{"compound": "LiO", "space_group": "C2/m", "system": "-3.6% uniaxial strain along [010]", "method": "PBE0-1/3", "computed direct gap Eg,dir [eV]": 6.759, "experiment": "unstrained LiO (P63/mmc): optical gap = 3.0 eV (powder, 295 K, UV/Vis diffuse reflectance)"}
{"compound": "SrAuGe3", "space_group": "I4mm", "method": "DFT-HSE06", "remark": "doubtful: differences from other cells or methods may come from unequal k-meshes, smearings or other settings; without LO-TO splitting", "highest optical phonon frequency at Γ [1/cm]": 222}
{"compound": "Sn2Si3Ge3", "space_group": "Pm", "system": "+1% uniaxial strain along [001]", "method": "GFN1-xTB (tight binding)", "strain energy [meV atom⁻¹]": 0.655, "σ (uniaxial, tension positive) [GPa]": 0.829}
{"compound": "Rh3Zn2Sb", "space_group": "P-3m1", "system": "+2% uniaxial strain along [11-20]", "method": "DFT-r2SCAN", "lowest q = 0 optical phonon frequency ν_opt (minus sign if imaginary) [1/cm]": 95.73}
{"compound": "Mg3Hf3Ir3InGa2", "space_group": "Imm2", "method": "DFT-PBEsol", "remark": "doubtful", "static εr": 35.5}
{"compound": "Mg3GeO", "space_group": "Pm-3m", "method": "DFT-PBEsol", "lowest q = 0 optical phonon frequency ν_opt (minus sign if imaginary) [1/cm]": 155.2}
{"compound": "Ca2La2Zn", "space_group": "Cmcm", "method": "DFT (LDA)", "density of electronic states g(E) within roughly 0.4 eV on either side of the Fermi level [states/eV per atom]": 1.239}
{"compound": "BeCdHgTe3", "space_group": "Cm", "method": "DFT-r2SCAN", "directional harmonic mean hole mass ⟨1/mh*⟩⁻¹ [m₀]": 0.212}
{"compound": "ZnS", "space_group": "P63mc", "system": "at 10 GPa", "method": "r2SCAN0", "computed energy band gap [eV]": 4.92, "experiment": "ZnS (β (cubic)) at ambient pressure: band gap = 3.6 eV (direct)"}
{"compound": "ZnCd2SeTe2", "space_group": "P3m1", "method": "DFT (LDA)", "atomic volume [Å^3/atom]": 29.2}
{"compound": "Li2CdSn", "space_group": "F-43m", "method": "DFT-HSE06", "atomic volume [Å^3/atom]": 19.4}
{"compound": "RuSn", "space_group": "P63/mmc", "method": "DFT-PBEsol", "lowest q = 0 optical phonon frequency ν_opt (minus sign if imaginary) [1/cm]": 123.7}
{"compound": "GaIn2As2Sb", "space_group": "P3m1", "method": "DFT-HSE06", "atomic volume [Å^3/atom]": 28.8}
{"compound": "Cu3AsSe4", "space_group": "P-43m", "method": "DFT-PBEsol", "Poisson's ratio νH in the Hill approximation": 0.370, "isotropic aggregate VP [km s⁻¹]": 4.189, "polycrystalline transverse sound velocity [km s⁻¹]": 1.903, "Debye temperature ΘD from the average sound velocity [K]": 231.2, "experiment": "Cu3AsSe4 (I-42m): longitudinal speed of sound = 3.5 km/s (298 K, ultrasound), transverse speed of sound = 2.1 km/s (298 K, ultrasound); Cu3AsSe4 (sphalerite, F-43m): Debye temperature = 169 K"}
{"compound": "In4GaAsSb4", "space_group": "Imm2", "method": "optPBE-vdW", "formation energy from the elements [eV atom⁻¹]": -0.12}
{"compound": "BaCa3O4", "space_group": "Cmmm", "method": "DD-r2SCANH", "computed energy band gap [eV]": 5.52}
{"compound": "MgGe5", "space_group": "P-62m", "method": "SevenNet-0 (machine-learned potential)", "atomic volume [Å^3/atom]": 19.6}
{"compound": "Hf2SnS5Se", "space_group": "P3m1", "method": "rVV10", "formation energy from the elements [eV atom⁻¹]": -1.23}
{"compound": "Cu3Sn", "space_group": "P63/mmc", "system": "+2% biaxial strain in the (0001) plane", "method": "PET-OMAD-S (machine-learned potential)", "lowest q = 0 optical phonon frequency ν_opt (minus sign if imaginary) [1/cm]": 75.30}
{"compound": "ScInS2", "space_group": "R-3m", "system": "-1.5% biaxial strain in the (0001) plane", "method": "DFT-HSE06", "ε⊥ (normal to the (0001) plane) [%]": 0.793}
{"compound": "AuAg2Sn", "space_group": "P4/mmm", "method": "DFT-PBEsol", "B0 [GPa]": 111}
{"compound": "Sr2LaNbO6", "space_group": "R-3", "method": "DFT-r2SCAN", "unit-cell parameter a [Å]": 6.069, "length of lattice vector c [Å]": 14.34, "mass density [g/cm^3]": 5.479, "mean NN distance [Å]": 2.140, "shortest distance between niobium and a neighbouring atom [Å]": 2.003}
{"compound": "NbCdI4", "space_group": "C2/m", "method": "HISS+SOC", "computed energy band gap [eV]": 0.00}
{"compound": "LaSc2AlN4", "space_group": "Pmmm", "system": "on the lattice of YSc2AlN4", "method": "WC", "computed energy band gap [eV]": 0.00}
{"compound": "MnCo2Sn", "space_group": "Fm-3m", "system": "-1.5% uniaxial strain along [110]", "method": "DFT-r2SCAN", "magnetic moment per atom [Bohr magnetons per atom]": 1.30, "experiment": "unstrained MnCo2Sn (Fm-3m): saturation moment per atom = 1.27 μB"}
{"compound": "IrCu8", "space_group": "I4/mmm", "method": "DFT-HSE06", "atomic volume [Å^3/atom]": 12.2}
{"compound": "Ti2InC MAX phase", "system": "+3.6% biaxial strain in the (10-10) plane", "method": "DFT-r2SCAN", "length of lattice vector c [Å]": 14.65, "mass density [g/cm^3]": 5.812, "mean NN distance [Å]": 2.360, "distance from indium to the closest atom in its first coordination shell [Å]": 3.118, "maximum first-shell In–neighbour separation r_max [Å]": 3.244, "ε⊥ (normal to the (10-10) plane) [%]": -1.321, "experiment": "unstrained Ti2InC (P63/mmc): c = 14.06 Å (X-ray diffraction), density = 6.2 g/cm³ (theoretical density from lattice parameters)"}
{"compound": "CuAgAl2S2Se2", "space_group": "P1", "method": "PBEsol0", "computed energy band gap [eV]": 3.17}
{"compound": "Ba2Zn", "space_group": "Amm2", "method": "DFT-PBEsol", "formation energy from the elements [eV atom⁻¹]": -0.02}
{"compound": "SnPbGe2Si8", "space_group": "P1", "system": "-1.2% biaxial strain in the (010) plane", "method": "DFT-PBEsol", "remark": "doubtful: the gap is so narrow that the bands may be crossed or inverted", "computed direct gap Eg,dir [eV]": 0.401}
{"compound": "Hg4BeSe4Te", "space_group": "Imm2", "method": "MACE-MPA-0 (machine-learned potential)", "atomic volume [Å^3/atom]": 29.0}
{"compound": "HfAl2Si", "space_group": "Cmcm", "method": "DFT-r2SCAN", "mass density [g/cm^3]": 6.626, "mean NN distance [Å]": 2.595, "unit-cell parameter a [Å]": 3.751, "unit-cell parameter b [Å]": 9.377, "length of lattice vector c [Å]": 7.426, "mean distance between the hafnium site and the 13 closest atoms [Å]": 2.970}